{"formula": "Au4ScCa3", "sg": "P4/mmm", "case": "Ga_{Au} center (14-fold site), on 1 of 16 sublattice sites", "xc": "MACE-MPA-0 (machine-learned potential)", "ΔE_sub [eV]": 0.82}
{"formula": "scheelite-type VLuO4", "sg": "I41/a", "xc": "AM05", "calculated widest gap in the density of states around EF [eV]": 2.558, "calculated HOMO-LUMO energy gap ΔEHL [eV]": 2.558, "measured": "VLuO4 (I41/amd): band gap 3.8 eV (single crystal)"}
{"formula": "Al3La4O10", "sg": "I4/mmm", "case": "C_{O} center (site 3 of 4), C doping level: 10%", "xc": "OFR2", "electronic DOS in a window of about ±0.4 eV centered on the Fermi energy [states/eV per atom]": 0.180}
{"formula": "Zn8Hf", "sg": "I4/mmm", "case": "Vac_{Zn}⁰ center (next to 2 Hf and 10 Zn), 27-atom simulation cell", "xc": "hybrid DFT (HSE06)", "electronic DOS in a window of about ±0.4 eV centered on the Fermi energy [states/eV per atom]": 0.291}
{"formula": "IrHf4As", "sg": "P4/mcc", "xc": "r2SCAN+rVV10", "mean atomic volume [Å³/atom]": 19.3}
{"formula": "barite (BaSO4)", "xc": "r2SCAN+D3(BJ)-ATM", "mean atomic volume [Å³/atom]": 14.4, "measured": "volume 14.44 Å³/atom (diffraction)"}
{"formula": "Al2Co3Ti5", "sg": "P4/mmm", "case": "(110) slab, 6.1 Å thick film", "xc": "DFT-PBEsol", "⟨dNN⟩ [Å]": 2.536, "film thickness (nucleus to nucleus) [Å]": 4.403, "shortest nearest-neighbor distance [Å]": 2.353}
{"formula": "Cu3Rh3S8", "sg": "R-3m", "xc": "PBEsol+DMFT", "largest screened d-shell local moment in the paramagnetic phase [Bohr magnetons]": 0.070, "highest instantaneous on-site magnetic moment of the d electrons [Bohr magnetons]": 1.207}
{"formula": "IrRh5Pt2Al8", "sg": "Fmmm", "xc": "DFT-PBEsol", "electronic DOS in a window of about ±0.4 eV centered on the Fermi energy [states/eV per atom]": 0.293, "highest Γ-point phonon frequency of the simulation cell [cm^-1]": 344.4, "mixing enthalpy with respect to Pmmm Rh3PtAl4 and Pmmm Ir3PtAl4 [meV atom⁻¹]": -2.516}
{"formula": "Mg15Co", "sg": "P-6m2", "case": "Li substituting for Mg (site 5 of 5), 1 in 45", "xc": "DFT-PBEsol", "electronic DOS in a window of about ±0.4 eV centered on the Fermi energy [states/eV per atom]": 0.525, "spin polarization P close to the Fermi level [%]": -25.23, "largest atomic spin magnetic moment [Bohr magnetons]": 1.063}
{"formula": "SnGe", "sg": "P21", "case": "(100) surface, 12.6 Å film, hydrogen-capped", "xc": "PBEsol+D3(BJ)", "ionisation energy [eV]": 4.77}
{"formula": "RuCs2Cl6", "sg": "Fm-3m", "xc": "DFT (r2SCAN)", "unit cell dimension a [Å]": 10.29}